Formula, Symmetry, Functional, Cell volume per atom [Å³ per atom], experiment
SrZnOS (strontium zinc oxysulfide), "P6_3mc, #186", r²SCAN+rVV10, 18.9, -
CaNiAs, I41md, r2SCAN, 19.0, -
CsHfIO6, "P312, #149", r²SCAN+rVV10, 18.4, -
Ta2AuC, "P6_3/mmc, #194", r2SCAN, 14.7, -
U3Ir, "C2, #5", r2SCAN, 21.0, -
Hf3ZrH4, "Cmmm, #65", r2SCAN, 12.6, -
Ba2HgTe, Fm-3m, PBEsol, 34.8, -
Ba4Pd3Si5, "R3, #146", PBEsol, 24.3, -
Ag3TeSe3Cl, "R3m, #160", r²SCAN+rVV10, 27.4, -
LaIrCd2, Cmcm, PBEsol, 22.1, -
YNbGeH, "I4/mmm, #139", PBEsol, 15.6, -
RbGeF3, "R3m, #160", r2SCAN, 19.8, -
KZr2TaS6, "P-31m, #162", r²SCAN+rVV10, 26.1, -
Ra2SrBr6, P-62m, r²SCAN+rVV10, 33.4, -
Sr2IrN2, "I4/mmm, #139", r2SCAN, 19.1, -
RbBaBr3, "R3c, #161", r²SCAN+rVV10, 43.5, -
Hg2Cd, "I4/mmm, #139", r2SCAN, 23.9, -
Na2Li3AuO4, "C2/m, #12", r²SCAN+rVV10, 11.6, -
TcAlSi, "I4mm, #107", r2SCAN, 13.3, -
NaCuCO3, "P2_1/m, #11", r2SCAN, 11.4, -
HgSiF6, R-3m, r2SCAN, 10.9, -
Na2LiAlF6, "C2/c, #15", r²SCAN+rVV10, 11.5, Na2LiAlF6 (P21/c): volume 10.65 Å³/atom (diffraction)
InGaSe2, "Pmn2_1, #31", r²SCAN+rVV10, 24.6, -
PbO (lead(II) oxide), "P6_3/mmc, #194", r2SCAN, 17.9, PbO (P4/nmm): volume 19.84 Å³/atom (diffraction)